Calculated properties

Compound  Space group  Case  Theory  Remark  Result  experimental value
Pd2CuAuBe  #129  -  r²SCAN  -  incompressibility 172 GPa  -
RbAg2NbS4  #5  -  r²SCAN+rVV10  -  magnetic moment 0.0 μ_B/atom  -
CrMoI6  R3  -  r²SCAN+rVV10 fit to orders, Monte Carlo  -  T_C from J_ij fitted to energies of spin configurations 82 K  -
PdAs2O6  P-31m  -  PBEsol+DMFT at 600 K, paramagnetic  -  maximum DMFT instantaneous local moment √⟨m_z²⟩ 1.80 μB; max. long-lived local moment m_z (DMFT, PM phase) 1.7 μB; DMFT band gap in the paramagnetic phase 2.6 eV  -
CoPt3Se8  P-3m1  -  r²SCAN+rVV10  -  cell volume per atom 20 Å^3/atom  -
CaInBr3  #63  -  G₀W₀@r²SCAN  -  calculated minimum direct gap minus fundamental gap from G0W0, excluding exciton binding 0.29 eV  -
Cs2NaP  #194  -  r²SCAN  -  magnetic moment 0.0 μ_B/atom  -
IrTeBr  #186  -  DD-r²SCANH with spin-orbit coupling  -  calculated E_gap 1.9 eV  -
NaHfON  #166  -  r²SCAN+rVV10  -  magnetic moment 0.0 μ_B/atom  -
LiLaTe2  R-3m  -  HSE  -  calculated E_gap 1.7 eV  -
B7O9F3  #5  -  GGA-PBE  -  formation enthalpy -2.5 eV/atom  -
tetragonal CsO2  I4/mmm  -  r²SCAN  -  ρ_calc 3.95 g cm⁻³; energy of cohesion 3.05 eV/atom  density = 3.77 g/cm³ (tetragonal, 298 K)
TbAlS3  R3m  -  r²SCAN+rVV10  -  formation enthalpy -1.7 eV/atom  -
BaZrSe3  R-3  -  r²SCAN+rVV10  -  ρ_calc 5.13 g cm⁻³; energy above the convex hull of competing phases 96 meV per atom; energy of cohesion 5.13 eV/atom  -
Ni4Al3Si  #229  -  r²SCAN  -  magnetic moment 0.0 μ_B/atom  -
Rb2CoS3  C2/m  -  r²SCAN  -  formation enthalpy -0.9 eV/atom  -
Tl2MgO2  R-3m  -  r²SCAN+rVV10  -  formation enthalpy -1.5 eV/atom  -
NiMn2Cr2O8  P-1  -  r²SCAN  the magnetic order is undecided  magnetic moment 0.0 μ_B/atom  -
La2MgSi2  #127  -  r²SCAN  -  cell volume per atom 26 Å^3/atom  -
SnS4  #1  -  r²SCAN+rVV10  -  formation enthalpy -0.3 eV/atom  -
LiAsTeS  #8  -  r²SCAN+D4  -  magnetic moment 0.0 μ_B/atom  -
Hg3Te2I2  #199  -  HSE06+D3  -  formation enthalpy -0.3 eV/atom  -
Ca2NiIrO6  P21/c  -  r²SCAN+U  -  magnetic moment 0.0 μ_B/atom  -
NaIr2As2  #139  -  r²SCAN+rVV10  -  magnetic moment 0.0 μ_B/atom  -
KMnCrTe2  #119  -  HSE  -  calculated direct band gap 1.64 eV  -
Ca2Ni3O6  C2/m  -  r²SCAN+rVV10  -  formation enthalpy -1.9 eV/atom  -
KNa2Cu3Te3  #187  -  r²SCAN+rVV10  -  formation enthalpy -0.6 eV/atom  -
lutetium oxyfluoride  #166  -  G0W0 with the Bethe-Salpeter equation (from r²SCAN)  -  lowest direct exciton energy (G0W0+BSE) 6.42 eV  -
TiMo2C2  #62  -  GGA-PBEsol  -  ρ_calc 7.73 g cm⁻³; DOS at the Fermi level 0.47 per eV per atom  -
iron antimonate  #30  -  r²SCAN+U  -  max. AM spin splitting 0.35 eV; avg. altermagnetic splitting ΔE_avg 0.038 eV; energy by which the lowest altermagnetic ordering is favored over its best non-AM competitor 2.4 meV per magnetic atom  -
Sm2ZrN2S2  #166  -  r²SCAN+rVV10  4f levels left out  calculated E_gap 0.7 eV  -
MgIn2S4  Fd-3m  no spin  r²SCAN  -  cell volume per atom 23 Å^3/atom  MgIn2S4 (Fd-3m): volume = 21.80 Å³/atom (diffraction)